Simulation summary

| Crystal | Space group | System | Theory | Result | experiment |
|---|---|---|---|---|---|
| rhombohedral LaBiScAlO6 | R3 | - | HSE03 | calculated Eg (direct) 3.861 eV; hole conductivity effective mass (directional harmonic mean) 2.022 m_0 | - |
| trigonal Zn2Cd4SeTe5 | P3m1 | +3% (0001) biaxial strain | r2SCAN50 | calculated Eg (direct) 3.506 eV | - |
| pyrite iron disulfide | - | - | mTASK | calculated Eg (direct) 1.308 eV | - |
| cubic MgO2 (magnesium peroxide) | Pa-3 | - | evGW0@PBEsol | calculated Eg (direct) 8.082 eV | MgO2 (Pa-3): optical gap 4.41 eV (nanostructure, UV-Vis absorption) |
| rock-salt aluminum nitride | - | -0.5% (111) biaxial strain | r2SCANh | calculated Eg (direct) 7.498 eV | AlN (F-43m): smallest direct gap 5.93 eV (film, spectroscopic ellipsometry) |
| orthorhombic ordered Sc0.5In0.5N | Pmmn | at p = 2 GPa | HLE17 | calculated Eg (direct) 2.179 eV | - |
| rhombohedral AlBNAs | R3m | - | WC | calculated Eg (direct) 0.626 eV | - |
| Cu2ZnSiS4 | Pc | -2% uniaxial strain along [100] | DD-RSH-CAM | calculated Eg (direct) 3.752 eV | unstrained Cu2ZnSiS4 (wurtz-stannite, Pmn21): smallest direct gap 3.39 eV (single crystal, E perpendicular to c, extrapolated to 0 K, piezoreflectance) |
| monoclinic Sr2P2O7 (strontium pyrophosphate) | C2/m | - | HSE06 hybrid DFT | calculated Eg (direct) 7.018 eV | - |
| orthorhombic KZn2InSe4 | I222 | - | GW (G₀W₀@HSE06) | calculated Eg (direct) 3.070 eV | - |
| chalcostibite CuSbS2 | Pnma | - | RS-DDH | calculated Eg (direct) 1.507 eV | smallest direct gap 1.6 eV (300 K, optical absorption) |
| trigonal Ca2Ga2Se5 | P-3m1 | - | evGW@r2SCAN | calculated Eg (direct) 1.615 eV | - |
| Ag4TiS4 | I-42m | on the lattice of Ag4TiSe4 | PBE0+SOC | calculated Eg (direct) 3.394 eV | - |
| KNaTl2I4 | P2/m | -3% uniaxial strain along [100] | HSE06 hybrid DFT | calculated Eg (direct) 3.589 eV | - |
| rhombohedral ordered In0.5Al0.5N | R-3m | at p = 10 GPa | HSE06 hybrid DFT | calculated Eg (direct) 3.900 eV | In0.5Al0.5N (alloy, wurtzite, P63mc): optical gap 2.56 eV (film, sputtered on sapphire, degenerate n-type 10^20-10^21 cm-3, Burstein-Moss shifted) |
| Al2BP3 | I-4m2 | - | HSE06 hybrid DFT | calculated Eg (direct) 1.881 eV | - |
| α-bismuth oxide | - | -0.8% (001) biaxial strain | HSE06 hybrid DFT | calculated Eg (direct) 3.570 eV | unstrained Bi2O3 (β, tetragonal, P-421c): band gap 2.58 eV |
| orthorhombic Ca2ZnO3 | Immm | - | HSE06 hybrid DFT | calculated Eg (direct) 2.717 eV | - |
| rhombohedral ordered Hg0.4Zn0.6S0.6Te0.4 | R3m | - | HISS | calculated Eg (direct) 0.341 eV | - |
| delafossite silver gallium oxide | R-3m | -1% (0001) biaxial strain | vdW-DF-C09 | calculated Eg (direct) 1.661 eV | unstrained AgGaO2 (Pna21): band gap 2.2 eV (powder) |
| monoclinic LaGaSeS | Pm | - | DFT (PBEsol) | calculated Eg (direct) 1.258 eV | - |
| AlIn3S2Se4 | Cm | on the lattice of AlGa3S2Se4 | HSE06 hybrid DFT | calculated Eg (direct) 2.261 eV | - |
| Be2Hg4TeSe5 | Cm | -4.5% biaxial strain in the (001) plane, other dimensions held | PBE0 | calculated Eg (direct) 1.841 eV | - |
| wurtzite beryllium selenide | P6_3mc | - | GLLB-SC | calculated Eg (direct) 5.805 eV | BeSe (zincblende, F-43m): smallest direct gap 5.5 eV (direct gap at zone centre) |